Compound, Space group, System, experimental value, Functional, Remark, Result
Ta2TiN3, P-6, -, -, optB88-vdW, -, DOS within ~0.2 eV of EF 0.252 states/eV per atom
sodium lithium nickel oxide (NaLiNi2O4), C2/m, -1% biaxial strain in the (001) plane, -, PET-OMat-S (machine-learned potential), -, total energy per atom referenced to zero strain 1.546 meV/atom; ⟨σ∥⟩ (tension positive) -2.648 GPa
RuFeNiAl, F-43m, +0.8% uniaxial strain along [111], -, MACE-MPA-0 (machine-learned potential), -, cell volume per atom 13 Å3/atom
dhcp Al, P63/mmc, +1.5% shear strain between [1-100] and [11-20], -, EAM (force field), without LO-TO splitting, highest Γ-point phonon frequency 303 cm⁻¹
rock-salt lanthanum monosulfide, Fm-3m, -, volume = 25.08 Å³/atom (diffraction), DFT (PBEsol), -, cell volume per atom 24 Å3/atom
zirconium titanium tin telluride (ZrTiSn2Te8), P2/m, -, -, vdW-DF-cx, -, E_f -0.4 eV per atom
CsPbFBr2, P4/mmm, -, -, DFT-LDA, -, conduction-band effective mass 0.20 m_0
ScCu2InO4, C2/m, -2% biaxial strain in the (001) plane, -, DFT-LDA, doubtful, orientationally averaged effective hole mass (harmonic average) 2.731 m_0
tin germanide (SnGe9), Imm2, -0.8% uniaxial strain along [001], -, DFT (PBEsol), -, a-axis length 4.081 Å; b-axis lattice constant 20.42 Å; unit cell dimension c 5.716 Å; D_calc 5.387 g/cm^3; nearest-neighbor distance averaged over all atoms 2.469 Å; minimum distance from Ge to its nearest neighbors 2.452 Å
Zr4CBi4, I4/mmm, -, -, DFT (PBEsol), -, DOS within ~0.2 eV of EF 0.989 states/eV per atom; C11 71.88 GPa; C12 43.38 GPa; C13 56.92 GPa; C33 117.6 GPa; C44 -12.14 GPa
MoCo3GeSi3, R3, at 6 GPa, -, DFT (PBE), -, cell volume per atom 12 Å3/atom
Zr4S5Se3, -, "2D slab, +1.6% biaxial strain in its plane", -, RPBE, -, ionisation energy 5.9 eV
V2GeO4F2, Pnma, -1% biaxial strain in the (100) plane, -, r2SCAN meta-GGA, -, distance from V to its farthest first-shell neighbor 2.010 Å; out-of-plane strain normal to (100) 0.487 %
In3O4Br, P4/mmm, at 4 GPa, -, DFT (PBEsol), doubtful, DOS within ~0.2 eV of EF 0.100 states/eV per atom
In3Al5Sb8, Cm, -, -, r2SCAN meta-GGA, -, orientationally averaged effective hole mass (harmonic average) 0.158 m_0
TaVSe5, Pm, at 1.5 GPa, -, PBE+D3(BJ), -, cell volume per atom 24 Å3/atom